Computed values

Al7 Au1 Sr2 (space group P-4m2)
functional: PBEsol
cell volume per atom: 21 Å³/atom

Na2 Rb1 Sc3 Te6 (space group Cm)
functional: HSE06
cell volume per atom: 31 Å³/atom

InGa3P3Sb (space group P3m1)
functional: PBEsol
cell volume per atom: 23 Å³/atom

S5 Se1 Sn7 Te1 (space group R3m)
functional: HSE06
cell volume per atom: 27 Å³/atom

Mg1 S2 Te1 Zn2 (space group Imm2)
functional: PBEsol
cell volume per atom: 23 Å³/atom

Ba2 Bi1 O6 Os1 (space group R-3)
functional: HSE06
remark: not the ground state
cell volume per atom: 15 Å³/atom

InGaSTe (space group P3m1)
functional: rVV10
cell volume per atom: 29 Å³/atom

Ge1 Ir1 Ti1 (space group P-6m2), +0.75% uniaxial strain parallel to [0001]
functional: PET-OMat-S (machine-learned potential)
cell volume per atom: 15 Å³/atom

Ba4 H1 I1 N2 (space group R-3m), +1.5% uniaxial strain parallel to [0001]
functional: PET-MAD-S 1.6 (machine-learned potential)
cell volume per atom: 28 Å³/atom

As1 Ge1 La2 Pd2 (space group P-6m2), at a pressure of 2 GPa
functional: HSE06
cell volume per atom: 22 Å³/atom

FePd (space group I41/amd)
functional: r²SCAN
cell volume per atom: 14 Å³/atom

Al2 B2 Ga1 P5 (space group R3m)
functional: PET-OMat-S (machine-learned potential)
cell volume per atom: 17 Å³/atom

Ga2 Rh3 Y1 (space group P6/mmm)
functional: PET-OMAD-S (machine-learned potential)
cell volume per atom: 16 Å³/atom

NbCoSi2 (space group P4/nmm)
functional: PBEsol
cell volume per atom: 13 Å³/atom

Cu3NbSe3Te (space group R3m)
functional: PET-OMAD-S+D3(BJ) (machine-learned potential)
cell volume per atom: 21 Å³/atom

In1 S1 (space group Cmcm)
functional: PBEsol
cell volume per atom: 22 Å³/atom
expt.: In1 S1 (Pnnm): volume 23.29 Å³/atom (diffraction)

Bi1 Ca3 Ga6 Sb2 (space group C2/m)
functional: r²SCAN
cell volume per atom: 24 Å³/atom

Ir2CoNi (space group C2/m)
functional: SevenNet-l3i5 (machine-learned potential)
cell volume per atom: 13 Å³/atom

CdLaZnIn2 (space group I-4m2)
functional: OFR2
cell volume per atom: 24 Å³/atom

S1 Se1 W1 (space group R3m), at a pressure of 2 GPa
functional: LDA
cell volume per atom: 17 Å³/atom

orthorhombic Cu<sub>2</sub>GeSe<sub>3</sub>, -0.5% isotropic strain within the (001) plane
functional: HSE06
cell volume per atom: 22 Å³/atom
expt.: unstrained Cu2GeSe3 (Cc): volume 21.48 Å³/atom (293 K, diffraction)

Ag4Zn2SnGeS8 (space group P1)
functional: PET-OMat-S (machine-learned potential)
cell volume per atom: 23 Å³/atom

In1 Ir2 Ta1 (space group I4/mmm)
functional: HSE06
cell volume per atom: 16 Å³/atom

Cd1 Ge4 Te5 (space group I4/mmm)
functional: r²SCAN
cell volume per atom: 27 Å³/atom